r2SCAN predicts that KMnBiCl6 (P312, no. 149) (spin-unpolarized) has a theoretical band gap of 0.00 eV.
r2SCAN gives MoWRu6Ge8 (R3, no. 146) a theoretical band gap of 0.00 eV.
MVS predicts that Pb5MgSe3Te3 (P3m1, no. 156) ((11-20)-plane biaxial strain: -4.5%) has a theoretical band gap of 0.45 eV.
HSE06 predicts that CuSnSb2 (I-42d, no. 122) (under 1.5 GPa) has a theoretical band gap of 0.00 eV.
PBE0 predicts that Na2CdSiSe4 (I-42m, no. 121) has a theoretical band gap of 2.76 eV.
When unstrained La3NbO7 (phase not stated) is measured, the band gap is 3.9 eV (powder). r2SCAN+SOC gives weberite-type La3NbO7 (Pnma, no. 62) (+2.4% (100) biaxial strain, out-of-plane dimension fixed) a theoretical band gap of 3.51 eV.
In the lab, Mg0.25Zn0.75S (alloy, P63mc) shows a band gap of 3.95 eV (film, 300 K, optical transmission). HSE06@PBE predicts that ordered Mg0.25Zn0.75S (P3m1, no. 156) has a theoretical band gap of 3.52 eV.
r2SCAN gives Nb2Ag (Fmmm, no. 69) a theoretical band gap of 0.00 eV.
vdW-DF-cx gives Mo3S2Te4 (P3m1, no. 156) (under 3 GPa) a theoretical band gap of 0.00 eV.
r2SCANh predicts that Ag2HfSeO6 (R3) has a theoretical band gap of 1.66 eV.
HSE06 predicts that PbCd2ZnSe4 (Cm, no. 8) ((010)-plane biaxial strain: +1.6%) has a theoretical band gap of 0.94 eV.
HSE06 predicts that Fe14AlSn (Cmmm, no. 65) ((010)-plane biaxial strain: +2%) has a theoretical band gap of 0.00 eV.
HSE06 predicts that CaZrSiGeO7 (P1, no. 1) ((001)-plane biaxial strain: -1.6%) has a theoretical band gap of 6.52 eV.
LDA gives CsKInBi (R3m, no. 160) (under 0.5 GPa) a theoretical band gap of 0.38 eV.
LDA predicts that NiPd2Fe (P4/mmm, no. 123) ((001)-plane biaxial strain: -1%) has a theoretical band gap of 0.00 eV.
PBEsol predicts that Mg5Lu (P4/mmm, no. 123) has a theoretical band gap of 0.00 eV.